formula & symmetry & case & measured & theory & remark & result \\
\hline
B4AsSb3 & Cm & at 0.5 GPa & - & PBEsol & doubtful & electron effective mass 0.30 m_e \\
CdMn$_{5}$Se & P4/mmm & biaxial ε$_{∥}$ = -1.6%, (001) plane & - & PET-OMat-S (machine-learned potential) & - & energy relative to the unstrained cell 1.823 meV/atom; mean in-plane stress, positive in tension -1.133 GPa \\
ScTaO$_{4}$ (scandium tantalate) & Pc & - & - & HSE06 & - & calculated smallest direct gap 4.751 eV \\
SnGe$_{3}$ & P3m1 & - & - & PBE & - & formation energy 0.1 eV/atom \\
MgGePBi & R3m & under uniaxial strain of +1.6% in the [1$\bar{1}$00] direction, other dimensions fixed & - & PBE+SOC & doubtful & density of states within about 0.2 eV of the Fermi level 0.216 states/eV per atom \\
B11 AgZr & - & - & volume 19.85 Å³/atom (diffraction) & MACE-MPA-0 (machine-learned potential) & doubtful: it relaxed to a cell whose proportions differ from the given one's by over 8% & volume 20 Å³/atom \\
NbC (niobium monocarbide) & P6$_{3}$/mmc & under an applied pressure of 10 GPa & NbC (Fm-3m) at ambient pressure: volume 11.16 Å³/atom (diffraction) & r2SCAN & - & volume 11 Å³/atom \\
IrNi3Si4 & Pm & - & - & SevenNet-l3i5 (machine-learned potential) & - & volume 13 Å³/atom \\
CO$_{2}$ (carbon dioxide) & C222$_{1}$ & - & - & PBEsol & - & electron effective mass 1.75 m_e \\
Zr$_{2}$PbBaO$_{6}$ & Pmm2 & -0.8% uniaxial deformation along [001] & - & PBEsol & - & energy relative to the unstrained cell 0.585 meV/atom; uniaxial stress, positive in tension -1.591 GPa \\
Ag$_{5}$Li$_{3}$ & P3m1 & - & - & PBE & - & volume 17 Å³/atom \\
Pd$_{2}$Pt$_{2}$GeSi$_{3}$ & Pm & - & - & optB86b-vdW & doubtful: it includes the strain energy of another functional's geometry & formation energy -0.5 eV/atom \\